{"formula": "ordered Ge0.25Si0.75", "sg": "P-6m2", "case": "(11-20) biaxial strain, ε = -0.75%", "xc": "DFT-PBEsol", "remark": "without LO-TO splitting", "highest Γ-point phonon frequency [cm-1]": 498, "measured": "Ge0.25Si0.75 (diamond-type random alloy, Fd-3m): highest zone-centre phonon = 502 cm⁻¹ (film, 300 K, Raman scattering)"}
{"formula": "cubic Laves phase CaPd2", "xc": "vdW-DF-cx", "computed band gap Eg [eV]": 0.00}
{"formula": "ordered In0.6Ga0.4As", "sg": "Cm", "case": "(100) biaxial strain, ε = -2%", "xc": "DFT-PBE", "V/N [A^3/atom]": 26.4}
{"formula": "Ta2AlC MAX phase", "xc": "MS2", "formation energy from the elements [eV atom⁻¹]": -0.53}